TASK gives Ba3PSb (Pmmn) a calculated band gap of 1.62 eV.
DFT-PBEsol predicts that GaCrBr2F (No. 123) (ferromagnetic (110) planes stacked antiferromagnetically) has a magnetic moment of 0.00 μB/atom.
DFT-PBEsol predicts that Ce2NOCl (No. 11) has a magnetic moment of 0.40 μB/atom.
DFT (r2SCAN) predicts that InAgTe2 (No. 122) has a formation energy of -0.37 eV/atom. As measured, InAgTe2 (I-42d) has a formation enthalpy of -115.1 kJ/mol (powder, 298 K, solid-state EMF at 420-489 K).
hybrid DFT (HSE06) predicts that ordered Sc2Te0.75Se2.25 (No. 5) (+3% biaxial strain parallel to (010)) has a calculated smallest direct gap of 1.276 eV, an energy relative to the unstrained cell of 12.88 meV/atom and a mean in-plane stress, positive in tension of 2.616 GPa.
DFT-PBEsol gives CaB2O4 (No. 87) a hole mass (harmonic mean over directions) of 1.734 m_e, a shear modulus (Hill average) of 47.87 GPa, a Young's modulus (Hill average) of 116.1 GPa, an elastic constant C11 of 139.6 GPa and an elastic constant C12 of 22.47 GPa.
BEEF-vdW predicts that TiMoSn2S8 (P2/m) (remark: doubtful: it includes the strain energy of another functional's geometry) has a formation energy of -0.61 eV/atom.
rVV10 predicts that C26H16O2 (No. 14) (+1% biaxial strain parallel to (010)) has a calculated smallest direct gap of 1.773 eV.
rMS-RPBEl predicts that Hf2Si3C5 (No. 119) (remark: doubtful: it includes the strain energy of another functional's geometry) has a formation energy of -0.13 eV/atom.
SCAN+rVV10 gives ScKSiSe2S2 (No. 4) (lattice fixed to that of KYSiSe2S2) (remark: doubtful) an electron effective mass of 2.94 m_e.
hybrid DFT (HSE06) predicts that Cd3Be2SSe4 (No. 119) (-1.5% biaxial strain parallel to (001)) has a strain normal to the (001) plane of 1.563 %.
DFT (LDA) gives AlB2-type CrB2 a magnetic moment of 0.00 μB/atom.
PBEsol+DMFT gives V2Zr2B3 (No. 12) (-1% biaxial strain parallel to (010)) a largest lasting moment of a d shell in the paramagnet of 0.235 μB, a largest instantaneous moment of a d shell of 1.767 μB and a mass enhancement of the quasiparticles of 1.169.
PET-OMat-S+D3(BJ) (machine-learned potential) predicts that Sn2Cu4Ba2SeS5Te2 (No. 1) has a lowest optical phonon at the zone centre (negative if imaginary) of 35.62 cm⁻¹.
EAM (force field) predicts that Ni3Pd (No. 139) has a lowest optical phonon at the zone centre (negative if imaginary) of 114.6 cm⁻¹.
DFT-PBE gives Mn23B2C4 (No. 44) a volume of 9.7 Å³/atom.
hybrid DFT (HSE06) predicts that Ru3CrLa2P4 (No. 115) (remark: doubtful) has a magnetic moment of 0.34 μB/atom.
RPA@r2SCAN gives RuTi (No. 74) a formation energy of -0.51 eV/atom. Experiment gives RuTi (Pm-3m) a formation enthalpy of -154 kJ/mol (calorimetry).
r2SCAN+rVV10 predicts that Mo2ScB6 (No. 191) has a calculated band gap of 0.00 eV.
hybrid DFT (HSE06) gives SnO (I4/m) (+1.2% biaxial strain in the (100) plane) a calculated band gap of 1.63 eV. As measured, unstrained SnO (P4/nmm) has a band gap of 0.7 eV (indirect, optical absorption).
SOGGA predicts that Ac2S2Te (P-3m1) has a formation energy of -2.00 eV/atom.
DFT (r2SCAN) gives NbTaK2O6 (No. 8) (uniaxial strain ∥ [001]: +2%, transverse dimensions constant) (remark: doubtful: two programs disagree under PBEsol) a longest distance from O to its first shell of neighbours of 2.210 Å.
SCAN gives LiZr3O6 (Cm) (remark: doubtful: it includes the strain energy of another functional's geometry) a formation energy of -3.41 eV/atom.
LDA (VWN) predicts that rock-salt HfN (Fm-3m) has a density of states within about 0.2 eV of the Fermi level of 0.308 states/eV per atom and a mean Fermi velocity of 10.81 10⁵ m/s.
PET-OMAD-S (machine-learned potential) gives Ga7P6Sb (No. 8) (remark: without LO-TO splitting) a highest zone-center phonon of 369 cm-1.
r2SCAN-L predicts that AlAgPtY3Mg3 (No. 174) has a volume of 22.6 Å³/atom.
DFT (r2SCAN) gives BiLa2Te (No. 67) (+0.75% biaxial strain parallel to (001)) a volume of 35.9 Å³/atom.
DFT (r2SCAN) predicts that ordered Mo0.5W0.5O3 (No. 99) (uniaxial strain ∥ [110]: -2.4%, transverse dimensions constant) has a uniaxial stress, positive in tension of -12.92 GPa.
DFT (r2SCAN) gives ZnNaRbSe2 (No. 15) a hole mass (harmonic mean over directions) of 0.795 m_e.
hybrid DFT (HSE06) gives AgAlKFrCl6 (No. 216) a calculated smallest direct gap of 3.822 eV and a median energy of the optical transitions of 11.05 eV.
hybrid DFT (HSE06) predicts that ZrO2 (No. 29) (-1.5% biaxial strain parallel to (010)) has a volume of 11.1 Å³/atom. Experiment gives unstrained ZrO2 (Pca21) a volume of 11.28 Å³/atom (diffraction).
PET-OMat-S (machine-learned potential) gives SiSbTe3 (No. 8) (Cm atomic arrangement with 63% mixed pairs) (remark: doubtful: it includes the strain energy of another functional's geometry) an energy relative to the Cm order with 33% unlike pairs of -4.908 meV/atom.